Calculated properties

Q: What does r2SCAN+rVV10 give for CsLaSn2Br8 [P-1]?
A: The enthalpy of formation is -1.5 eV atom⁻¹.

Q: What does r²SCAN give for Mn1 Rh5 S8 [F-43m, No. 216]?
A: The enthalpy of formation is -0.6 eV atom⁻¹.

Task: estimate the r²SCAN result for Fe3 Ir2 Rh3 [Pmmm, No. 47].
Answer: enthalpy of formation -0.1 eV atom⁻¹

Task: estimate the r²SCAN result for Ru1 Si2 Sr1 [P2<sub>1</sub>/m, No. 11].
Answer: enthalpy of formation -0.6 eV atom⁻¹

Task: estimate the r2SCAN+rVV10 result for La2InTe [Pmmm].
Answer: enthalpy of formation -1.2 eV atom⁻¹

Q: What does r2SCAN+U give for AuCrO4 [P21/m]?
A: The enthalpy of formation is -1.1 eV atom⁻¹.

Q: What does r²SCAN give for AuSn2 [I4/mcm]?
A: The enthalpy of formation is 0.0 eV atom⁻¹.
Experiment gives AuSn2 (Pbca) a formation enthalpy of -42.5 kJ/mol (by solution calorimetry).

Q: What does r²SCAN give for Fe1 Ga2 Rh1 [P4/mmm, No. 123]?
A: The enthalpy of formation is -0.3 eV atom⁻¹.

Task: estimate the r²SCAN result for Mg3IrAg [Cmcm].
Answer: enthalpy of formation -0.3 eV atom⁻¹

Task: estimate the r2SCAN+U result for K4 O12 Pu1 U3 [Im-3m, No. 229].
Answer: enthalpy of formation -3.1 eV atom⁻¹

Q: What does r2SCAN+rVV10 give for Rb3Cu3P2 [R-3m]?
A: The enthalpy of formation is -0.4 eV atom⁻¹.

Task: estimate the r²SCAN result for Cu2 Sb1 Y5 [I4/mcm, No. 140].
Answer: enthalpy of formation -0.5 eV atom⁻¹